Computed values

## TlCaSBr (space group R3m)
r2SCAN+rVV10 results
energy of formation: -1.66 eV/atom

## Li2TiS3 (space group C2/m)
DFT-r2SCAN results
distance to the next valence band: 0.00 eV

## CaRh2Sb2 (space group C2/m)
DFT-r2SCAN results
colour CIELAB (L*): 74
colour CIELAB (a*): -2
colour CIELAB (b*): 5
colour CIELAB (C*): 6

## Ra3CaTa2O9 (space group P-3m1)
DFT-r2SCAN results
electron density of states mass: 0.99 m_e
effective density of conduction states at 300 K: 2.5e+19 per cm³
distance to the next conduction band: 0.11 eV
hole mass: 2.8 m_e
hole density of states mass: 11 m_e
effective density of valence states at 300 K: 8.8e+20 per cm³

## Ag3Ga3Sn (space group P63/mmc)
DFT-r2SCAN results
electrons per atom (filled shells, Sn 5s): 1.7
band centre from the Fermi level (filled shells, Sn 5s): -7.02 eV
electrons per atom (filled shells, Sn 5p): 2.8
band centre from the Fermi level (filled shells, Sn 5p): -2.94 eV

## Ru2GaGe (space group P4/mmm)
DFT-r2SCAN results
wavelength (dip in reflectance): 730 nm
reflectance (dip in reflectance): 27 %

## Ba3Np2PuO9 (space group C2/m)
DFT-r2SCAN results
electron density of states mass: 13 m_e
effective density of conduction states at 300 K: 1.2e+21 per cm³
distance to the next conduction band of its spin: 0.35 eV
hole mass: 14 m_e
hole density of states mass: 11 m_e
effective density of valence states at 300 K: 8.6e+20 per cm³

## Y3CrAl3Si2 (space group P-62m)
DFT-r2SCAN results
electrons per atom (filled shells, Y 4d): 2.2
band centre from the Fermi level (filled shells, Y 4d): -2.58 eV
electrons per atom (filled shells, Cr 3d): 5.1
band centre from the Fermi level (filled shells, Cr 3d): -2.22 eV
electrons per atom (filled shells, Al 3p): 2.2
band centre from the Fermi level (filled shells, Al 3p): -3.30 eV

## La5CO4 (space group Immm)
DFT-r2SCAN results
absorption of a small sphere in water (400 to 700 nm): 36 μm²/μm³
absorption of a small sphere in water (700 to 1350 nm): 17 μm²/μm³

## Zn3Rh3O8 (space group R-3m)
DFT-r2SCAN results
net moment: 0.00 μB/atom

## yttrium sesquiselenide (space group C2/m)
r2SCAN+rVV10 shifted to the HSE06 gap results
computed onset above band gap: 0.90 eV
onset of direct absorption at 10 per μm: 3.03 eV
direct absorption at 589 nm: 0.00 per μm
efficiency of an ideal solar cell 0.5 μm thick by direct absorption: 5.0 %

## Ba2InSbTe5 (space group Pnma)
r2SCAN+rVV10 shifted to the HSE06 gap results
computed onset above band gap: 0.34 eV
onset of direct absorption at 10 per μm: 1.97 eV
direct absorption at 589 nm: 16 per μm
efficiency of an ideal solar cell 0.5 μm thick by direct absorption: 24.4 %

## Sc8FeGa3 (space group P63mc)
DFT-r2SCAN results
plasma frequency: 1.11 eV
rms Fermi velocity: 1.15 ×10⁵ m/s
resistivity times mean free path: 50.5 ×10⁻¹⁶ Ω m²
lowest plasma frequency: 0.97 eV
highest plasma frequency: 1.35 eV
resistivity times mean free path along best axis: 35.8 ×10⁻¹⁶ Ω m²

## Li3BiS3 (space group R-3)
DFT-r2SCAN results
hole mass (in the ab plane): 1.4 m_e
hole mass (along c): 1.2 m_e

## Ag5Al3 (space group P1)
DFT-r2SCAN results
plasma frequency: 6.52 eV
rms Fermi velocity: 10.8 ×10⁵ m/s
resistivity times mean free path: 13.1 ×10⁻¹⁶ Ω m²
lowest plasma frequency: 6.16 eV
highest plasma frequency: 6.84 eV
resistivity times mean free path along best axis: 12.4 ×10⁻¹⁶ Ω m²

## RbZn2(BO3)Br2 (space group R32)
DFT-HSE06 results
computed band gap: 5.37 eV
measured: optical gap 5.79 eV (UV absorption edge)